DFT results

CdF2, sheet by PET-OMat-S (machine-learned potential) => mean in-plane Young's modulus of the sheet 37.39 N/m
NaCl-type InTe, 4 GPa by r²SCAN+D3(BJ) => density of states within about 0.2 eV of the Fermi level 0.414 states/eV per atom
PbRu2SnO6 (P4/mmm) by DFT-LDA (remark: doubtful: the cell isn't fully relaxed) => formation energy -1.29 eV per atom
W3MoO12 (P4/mmm) by DFT (r2SCAN) (remark: doubtful) => mean electron effective mass 0.25 electron masses
Mn$_3$PdN antiperovskite, spin-unpolarized by DFT (r2SCAN) => density of states within about 0.4 eV of the Fermi level 1.395 states/eV per atom
orthorhombic HfTiGe$_2$Si$_2$ (F222), +2.4% (001) biaxial strain, out-of-plane dimension fixed by DFT (r2SCAN) => theoretical band gap 0.00 eV
rhombohedral BaSiN$_2$ (R3m), at the lattice parameters of PbSiN$_2$ by PBE+D3(BJ) (remark: doubtful) => static dielectric constant 35.9
orthorhombic W$_3$MoSe$_8$ (Pmm2) by HSEsol => theoretical band gap 1.28 eV
trigonal CdCuS$_2$ (P3m1) by PET-MAD-S 1.6 (machine-learned potential) => volume 21.0 Å³ per atom
Ba3Hf3Al2 (P-4m2), at 1.5 GPa by DFT (PBEsol) => lattice constant a 4.811 Å, lattice constant c 9.245 Å, density 7.770 g/cm³, mean distance to the nearest neighbour 3.198 Å, shortest distance from Hf to its first shell of neighbours 3.060 Å, longest distance from Hf to its first shell of neighbours 3.402 Å
monoclinic PtNi$_7$Ge$_2$Si$_6$ (Pm), under biaxial strain of +1.2% in the (010) plane by DFT (PBEsol) => volume 12.7 Å³ per atom
orthorhombic InGaPAs (Pmm2), under biaxial strain of +1% in the (100) plane by DFT (r2SCAN) => volume 24.6 Å³ per atom
orthorhombic Hf$_2$GeSiO$_8$ (Cmmm) by DFT (PBEsol) => bulk modulus 243 GPa
hexagonal LaZn$_2$B (P6$_2$22) by SevenNet-l3i5 (machine-learned potential) => bulk modulus 67 GPa
InGa2N3 (P63mc) by GFN1-xTB (tight binding) => volume 14.3 Å³ per atom
tetragonal InTlSe$_2$ (I4/mcm) by DFT-LDA => volume 24.7 Å³ per atom [measured: volume 27.77 Å³/atom (diffraction)]